AgInO(AsO$_4$) in P-1 by r2SCAN+rVV10 -> computed direct band gap 0.99 eV
SrLaFe$_3$O$_7$ in P2$_1$ by r2SCAN+U -> spin-spiral energy gain over the lowest collinear state 9.5 meV per magnetic atom, deviation from collinearity of the nearest mutually rotated spins in the spin spiral 43 °
K$_2$RuTaO$_6$ in Fm-3m by r2SCAN -> ΔH$_f$ -2.2 eV atom⁻¹
FeGa$_3$O$_6$ in R3m by HSE06 -> computed direct band gap 3.04 eV [experiment: Ga1.5Fe0.5O3 (alloy, C2/m): smallest direct gap 3.68 eV (film, doped, optical transmission)]
Sc$_2$GaN$_3$ in Imm2 by r2SCAN -> mass per unit volume 4.80 g/cc, decomposition energy (negative if stable) 126 meV per atom, energy of cohesion 5.76 eV atom⁻¹
V$_{33}$Cr$_3$B$_{16}$As$_6$ in I4 by r2SCAN -> ΔH$_f$ -0.8 eV atom⁻¹
Y$_2$RuO$_6$ in P2$_1$2$_1$2$_1$ by r2SCAN -> largest atomic magnetic moment 0.95 μ_B, net magnetization 0.00 T, ferromagnetic stabilization energy relative to the lowest competing magnetic order -12 meV per magnetic atom
Nb4O5 in P42/nmc, element: Li by r2SCAN -> mean lithium binding energy at interstitial sites 0.09 eV, V$_{avg}$ for Li intercalation 0.09 V, volume increase of the Li-filled structure relative to the unfilled host 37.5 %, lithium atoms accommodated per host formula unit 4, energy above competing phases after full Li insertion 368 meV per atom